Computed values

PBEsol predicts that InAuS3 (space group Cc, #9) (+0.75% biaxial strain in the (001) plane) has a volume of 23 Å³/atom.
PBEsol gives trimagnesium diphosphide (space group P-3m1, #164) an elastic Debye temperature of 446.4 K.
r²SCAN gives InGa2As2Sb (space group I-4m2, #119) a lowest optical phonon at the zone centre (negative if imaginary) of 58.61 cm⁻¹.
MACE-MPA-0 (machine-learned potential) gives PdNiAgIn2 (space group P3m1) (-1.5% biaxial strain in the (0001) plane) an energy relative to the unstrained cell of 4.675 meV/atom and a mean in-plane stress, positive in tension of -2.705 GPa.
PBE predicts that scandium oxysulphide (space group I4/mmm, #139) (on the lattice of Sc2O2Se) has a hole mass (harmonic mean over directions) of 0.663 m_e.
r²SCAN predicts that Pb4SSe3 (space group P4/mmm) (-3% uniaxial strain along [001]) has a uniaxial stress, positive in tension of -4.718 GPa.
HSE06 predicts that a 2D slab of Al2SeS (on the lattice of Ga2SeS) has an electron affinity of 3.8 eV.
MACE-MPA-0 (machine-learned potential) gives BeZn3Te4 (space group Pm, #6) a volume of 28 Å³/atom.
SCAN gives HgMg5Te6 (space group Cm) a theoretical band gap of 1.9 eV.
PBEsol predicts that KScTi2O6 (space group Pmm2, #25) has an energy of formation of -3.1 eV/atom.
PBE gives ZrTa2WC4 (space group Cmmm) (+1% biaxial strain in the (010) plane) a density of states within about 0.2 eV of the Fermi level of 0.316 states/eV per atom, an energy relative to the unstrained cell of 5.079 meV/atom and a mean in-plane stress, positive in tension of 7.393 GPa.
PBE predicts that NiPdSi2 (space group Pmn2_1, #31) has an energy of formation of -0.5 eV/atom.
PET-OMat-S (machine-learned potential) predicts that ZrW2Mo (space group P2/m, #10) (+4.5% shear strain between [001] and [010]) has an energy relative to the unstrained cell of 7.212 meV/atom and a shear stress of 3.045 GPa.
PBE+D3(BJ) predicts that VPtTe4 (space group C2/m, #12) (-0.75% uniaxial strain along [001]) has a lattice constant a of 13.09 Å, a lattice constant b of 3.821 Å, a lattice constant c of 6.813 Å, a density of 8.541 g/cm³, a mean distance to the nearest neighbour of 2.692 Å and a shortest distance from Te to its first shell of neighbours of 2.688 Å.
MACE-MPA-0 (machine-learned potential) gives a 2D slab of TiWS2Se2 an energy of formation of -0.9 eV/atom.
PBE+D3 predicts that PbHgSSe (space group Pmm2) (at 1.5 GPa) (remark: doubtful) has a volume of 25 Å³/atom.
r²SCAN predicts that Y2VPO8 (space group I-4m2, #119) (-3% biaxial strain in the (001) plane) has an energy relative to the unstrained cell of 20.56 meV/atom and a mean in-plane stress, positive in tension of -8.889 GPa.
PBEsol gives NbSb2 (space group C2/m) (+0.8% biaxial strain in the (010) plane) an energy relative to the unstrained cell of 1.887 meV/atom and a mean in-plane stress, positive in tension of 1.756 GPa.
vdW-DF-C09 gives ZrTiBr3Cl3 (space group P31m, #157) a net moment of 0.0 μB/atom.
PBEsol gives Ba3LaAs2 (space group Immm, #71) (remark: doubtful) a lattice constant b of 4.945 Å.
BLYP predicts that Sr2HfZrO6 (space group I4/m, #87) (remark: doubtful) has a hole mass (harmonic mean over directions) of 2.386 m_e.
PBE gives HfZr4O10 (space group I4/mmm, #139) (remark: doubtful: it includes the strain energy of another functional's geometry) an energy of formation of -3.4 eV/atom.
PW91 gives HfW2TiSi8 (space group Amm2, #38) a theoretical band gap of 0.0 eV.
LDA gives B3P2As (space group I-4m2, #119) (+0.5% uniaxial strain along [100]) a hole mass (harmonic mean over directions) of 0.268 m_e, an energy relative to the unstrained cell of 0.324 meV/atom and a uniaxial stress, positive in tension of 1.811 GPa.
MACE-MPA-0 (machine-learned potential) gives VBC (space group P-6m2, #187) (+2.4% biaxial strain in the (11-20) plane) a volume of 8 Å³/atom.
SevenNet-l3i5 (machine-learned potential) gives NaLaSn2O6 (space group Fm-3m) a volume of 14 Å³/atom.
HSE06 gives LaBiAl2O6 (space group R32) a theoretical smallest direct gap of 3.773 eV.
r²SCAN+SOC predicts that W2NbCrN4 (space group P3m1, #156) (-2% biaxial strain in the (0001) plane) has a density of states within about 0.4 eV of the Fermi level of 0.434 states/eV per atom.
PBE predicts that strontium diiodide (space group Pnma, #62) (+0.75% uniaxial strain along [100]) has a volume of 45 Å³/atom. As measured, unstrained SrI2 (Pnma) has a volume of 42.38 Å³/atom (diffraction).
PBEsol gives Nb2VN3 (space group P-6m2) (+1.2% biaxial strain in the (0001) plane) a density of states within about 0.4 eV of the Fermi level of 0.222 states/eV per atom, an energy relative to the unstrained cell of 6.399 meV/atom and a mean in-plane stress, positive in tension of 8.712 GPa.
PBE predicts that In2AlGaP3As (space group Pmm2, #25) has a longest distance from In to its first shell of neighbours of 2.633 Å.
PBE predicts that MnFeNi6 (space group P4/mmm, #123) (+0.5% biaxial strain in the (001) plane) has a volume of 11 Å³/atom.